Compound, Symmetry, System, Theory, Remark, Result, experimental value
SnCuO2, -, ultrathin sheet, DFT (PBEsol), doubtful, electron work function 5.4 eV, -
rock-salt ScN, Fm-3m, -3% biaxial strain in the (001) plane, DFT (LDA), -, volume 10 A^3/atom, unstrained ScN (Fm-3m): volume 10.94 Å³/atom (diffraction)
KLaSn2O6, P4/mmm, +0.8% biaxial strain in the (001) plane, DFT (PBEsol), -, calculated band-gap energy 1.4 eV, -
ScAlN2, P3m1, -, DFT (LDA), -, lowest q = 0 optical phonon frequency ν_opt (minus sign if imaginary) 215.2 cm-1, -
tetragonal tantalum arsenide, "I41md, tetragonal", "biaxial ε∥ = -2.25%, (001) plane", DFT (r2SCAN), without LO-TO splitting, highest optical phonon frequency at Γ 264 cm-1, "unstrained TaAs (non-centrosymmetric body-centred tetragonal, I41md): highest zone-centre phonon 260.9 cm⁻¹ (single crystal, 300 K, polarized Raman scattering)"
orthorhombic Ca2In2O5, "Ima2, orthorhombic", -, HSE06@PBE, -, calculated band-gap energy 2.2 eV, -
tetragonal Mg2CdBiCl3, "P4/mmm, tetragonal", -, PET-OMAD-S (machine-learned potential), -, formation energy -0.9 eV/atom, -
trigonal PbSbAsO6, "P312, trigonal", "biaxial ε∥ = +1%, (0001) plane", PET-MAD-S 1.6 (machine-learned potential), -, E(ε) − E(0) 2.595 meV per atom; mean in-plane stress σ∥ (positive = tensile) 2.984 GPa, -